Computed values

We ran GGA-PBEsol on zincblende SiGe (biaxial ε_∥ = +1.6%, (110) plane) (remark: without LO-TO splitting) and found that its highest-frequency Γ mode without LO–TO splitting is 400 cm^-1. In experiments on Si0.5Ge0.5 (diamond-type random alloy, Fd-3m), the highest zone-centre phonon is 490 cm⁻¹ (film, 300 K, Raman scattering).
When rhodochrosite (MnCO3) in R-3c is calculated with r²SCAN (remark: not the ground state), the largest single-site spin moment (m_max) is 4.487 μB. In experiments on it, the ordered moment is 5 μB (calcite, for Mn).
When perovskite MnCaO3 in Pnma (ferromagnetic order) is calculated with PBE0, the total magnetic moment per atom is 0.60 μB/atom.
We ran GGA-PBEsol on IrPd in R-3m (+2.4% biaxial (0001) strain at constant perpendicular cell length) and found that its average nearest-neighbor distance ⟨d_NN⟩ is 2.709 Å, its shortest Pd–neighbor distance in the first coordination shell is 2.753 Å and its maximum first-shell Pd–neighbour separation r_max is 2.796 Å.